Within DFT-r2SCAN, LaMgCuGa2 intermetallic (I-4m2, no. 119) is found to have a La 5d projected DOS at the Fermi level (states/eV per La atom) of 0.80, a La 4f projected DOS at the Fermi level (states/eV per La atom) of 0.075, a Cu 3d projected DOS at the Fermi level (states/eV per Cu atom) of 0.096, a Ga 4s projected DOS at the Fermi level (states/eV per Ga atom) of 0.037 and a Ga 4p projected DOS at the Fermi level (states/eV per Ga atom) of 0.43.
Within r²SCAN+rVV10, Pb2BaO2Te (P2_1/m, no. 11) is found to have an energy offset between the first and second valence bands of 0.00 eV.
Within r²SCAN+rVV10, NpCsPo2 (P6_3/mmc, no. 194) is found to have a net magnetic moment μ of 0.0 μB per atom.
CaAg4Zn2Al intermetallic (R-3m, no. 166) was studied in DFT-r2SCAN, where its Ag 4d PDOS per atom integrated over occupied states equals 9.8, its band center ε_4d − EF of occupied Ag states equals -5.46 eV, its Zn 3d PDOS per atom integrated over occupied states equals 10, its band center ε_3d − EF of occupied Zn states equals -7.64 eV, its Al 3p PDOS per atom integrated over occupied states equals 2.9 and its band center ε_3p − EF of occupied Al states equals -3.65 eV.
Within r²SCAN+rVV10, La3PSe2 (P-3m1) is found to have a cell volume per atom of 28 A^3/atom.
Sr3Sn4 intermetallic (Immm, no. 71) was studied in DFT-r2SCAN, where its ΔHf equals -0.6 eV atom⁻¹.
Within r²SCAN+U+rVV10, C10H16CoO10 (P-1, no. 2) is found to have a B/G ratio of 2.26, a speed of longitudinal sound waves of 4.53 km/s, a S-wave velocity VS of 2.39 km/s, a Debye velocity of 2.67 km/s, a Debye temperature (ΘD) of 391 K and a minimum phonon thermal conductivity of 1.3 W m-1 K-1.
Within DFT-r2SCAN, TiNi9Si2 (titanium nickel silicide) (P4/mmm, no. 123) is found to have an average Bader volume of Ti of 8.7 Å³, an average Bader volume of Ni of 10.9 Å³ and an average Bader volume of Si of 10.9 Å³.
Cs3La2BiSe6 (C2/m) was studied in r²SCAN+rVV10, where its me* (2° from c*) equals 0.59 mₑ, its electron m* (∥ b) equals 0.73 mₑ and its electron mass 2° off the a-axis equals 0.74 mₑ.
Within DFT-r2SCAN, AgCu3O4 (silver copper oxide) (P4_2/m, no. 84) is found to have a cell volume per atom of 11 A^3/atom.
Within DFT-r2SCAN, La5Ru19P12 (P-62m) is found to have a cell volume per atom of 15 A^3/atom.
Eu2Te4O11 (C2/c, no. 15) was studied in DFT-r2SCAN, where its Te 5p PDOS per atom integrated over occupied states equals 1.9, its Te 5p-band center vs. VBM (occupied states) equals -4.26 eV, its O 2p PDOS per atom integrated over occupied states equals 4.9 and its O 2p-band center vs. VBM (occupied states) equals -2.59 eV.
Within DFT-r2SCAN, LaTiRh2Al intermetallic (I-4m2, no. 119) is found to have a plasma energy of 3.37 eV, a Fermi velocity vF (rms) of 3.10 ×10⁵ m/s, a ρλ of 14.2 ×10⁻¹⁶ Ω m², a minimum plasma frequency of 2.45 eV, a ħω_p (max) of 3.75 eV and a ρ0λ along the best axis of 11.9 ×10⁻¹⁶ Ω m².
Within r²SCAN+rVV10, RbZnScBr6 (P312) is found to have an E_above_hull of 52 meV atom⁻¹, a cohesive energy (E_coh) of 3.36 eV atom⁻¹ and a density of 3.73 g cm⁻³.
Within DFT-r2SCAN, La3AgGa3Ge2 (lanthanum silver gallium germanide) (P-62m, no. 189) is found to have an electronic DOS at the Fermi energy of 0.49 per eV per atom.
Ni3TeO6 (P21/c) was studied in r²SCAN+U, where its incompressibility equals 161 GPa.
Within DFT-r2SCAN, La4CoCu (P21/m) is found to have an unscreened Drude plasma energy of 2.68 eV, a minimum unscreened plasma energy over polarizations of 2.35 eV, a lowest plasmon energy of 10.67 eV, a −ε1/ε2 at 633 nm of 0.35, a percentage of solar radiation absorbed by an opaque slab of 35 % and a fraction of daylight transmitted by a 10-nm-thick film of 23 %.
Within DFT-r2SCAN, Li6Rb5B11O22 (C2, no. 5) is found to have an electron band mass of 0.65 mₑ.
AuAlTe (gold aluminum telluride) (C2/m, no. 12) was studied in r²SCAN+rVV10, where its imaginary dielectric function ε2 (interband only) at 0.5 eV equals 1.2, its imaginary dielectric function ε2 (interband only) at 0.75 eV equals 3.2, its imaginary dielectric function ε2 (interband only) at 1 eV equals 8.5, its imaginary dielectric function ε2 (interband only) at 1.25 eV equals 13, its imaginary dielectric function ε2 (interband only) at 1.5 eV equals 19 and its imaginary dielectric function ε2 (interband only) at 2 eV equals 11.
Within DFT-r2SCAN, Ag2Au5Al (Pbam) is found to have a nearest-neighbour bond length d(Au–Al) of 2.63 Å and a nearest-neighbour bond length d(Ag–Au) of 2.83 Å.
VO2 (vanadium oxide) (P1, no. 1) was studied in r²SCAN+U, where its hydrostatic pressure coefficient of the energy gap equals -22.5 meV/GPa, its computed volumetric deformation potential of the energy gap equals 3.41 eV, its computed derivative of the smallest direct gap with respect to ln V equals 2.73 eV, its normalized volume derivative of the magnetic moment, (V/M)(dM/dV) equals 0.26 and its bulk modulus B equals 152 GPa. Measurements on VO2 (monoclinic M1, P21/c) find a bulk modulus of 194 GPa (single crystal, 300 K, single-crystal XRD equation of state).
Within r²SCAN+rVV10, La2SbSe (P4/mmm, no. 123) is found to have a cell volume per atom of 32 A^3/atom.
Cu7Se2S2 (Cmmm, no. 65) was studied in DFT-r2SCAN, where its Cu 3d PDOS per atom integrated over occupied states equals 9.8, its band center ε_3d − EF of occupied Cu states equals -2.40 eV, its Se 4p PDOS per atom integrated over occupied states equals 4.9, its band center ε_4p − EF of occupied Se states equals -3.80 eV, its S 3p PDOS per atom integrated over occupied states equals 5.0 and its band center ε_3p − EF of occupied S states equals -5.22 eV.
Within DFT-r2SCAN, LuAu3 intermetallic (Pmmn, no. 59) is found to have a cell volume per atom of 19 A^3/atom.